Simulation summary

YMg3Pd (space group P21/m) / r2SCAN / elastic shear modulus: 21 GPa / elastic modulus (E): 56 GPa
bixbyite Tm2O3 / r2SCAN / V/N: 14.0 Å³ per atom [observed: volume 14.43 Å³/atom (diffraction)]
defect chalcopyrite CdGa2Se4 / r2SCAN / V/N: 26.1 Å³ per atom [observed: volume 25.28 Å³/atom (diffraction)]
Cs2As3 (space group Fmmm) / r2SCAN / r2SCAN electronic dielectric constant: 4.88